| crystal | space group | system | lab value | method | remark | volume per atom [Å³/atom] |
|---|---|---|---|---|---|---|
| Be3CdS3Se | R3m | - | - | PBEsol | - | 17.1 |
| intermetallic NbCoCu | Imma | uniaxially strained by -2.4% along [001] | - | PBEsol | - | 12.7 |
| ordered Sn0.5Ge0.5O2 | Pmn21 | - | - | PBEsol | - | 10.8 |
| lanthanum yttrium aluminum oxide LaYAl2O6 | I-42m | uniaxially strained by -0.8% along [100] | - | SevenNet-0+D3(BJ) (machine-learned potential) | - | 10.5 |
| Ti3NiSi4 | Pm | - | - | MACE-MPA-0 (machine-learned potential) | - | 14.0 |
| epsilon-Cu3Sb | - | - | - | MACE-MPA-0 (machine-learned potential) | - | 15.0 |
| intermetallic Ag2CuAl | Cm | Cm-ordered, unlike-pair fraction 100% | - | PET-MAD-S 1.6 (machine-learned potential) | - | 15.1 |
| α-GeTe | R3m | (0001) biaxial strain, ε = +2% | unstrained GeTe (Fm-3m): volume 27.27 Å³/atom (diffraction) | PBEsol | - | 26.6 |
| corundum-type Ga2O3 | - | (11-20) biaxial strain, ε = -1% | unstrained Ga2O3 (C2/m): volume 10.44 Å³/atom (273 K, diffraction) | PBE | - | 10.0 |
| AlNi | R-3m | - | AlNi (Pm-3m): volume 11.96 Å³/atom (diffraction) | EAM (force field) | doubtful: it relaxed to a cell whose proportions differ from the given one's by over 8% | 13.8 |
| GaAlO3 | R-3 | at 3 GPa | - | PET-OMat-S (machine-learned potential) | - | 9.3 |
| lanthanum yttrium aluminum selenide LaYAl2Se6 | R32 | - | - | PBEsol | - | 22.8 |
| aluminum vanadium carbide AlVC2 | P3m1 | - | - | PBEsol | - | 10.5 |
| intermetallic GdLaPd4 | F-43m | (001) biaxial strain, ε = -2% | - | PBEsol | - | 18.6 |
| Ga2AlP2Sb | P3m1 | - | - | r2SCAN+rVV10 | - | 22.8 |
| InAl4P3As2 | R3m | - | - | PBE | - | 23.0 |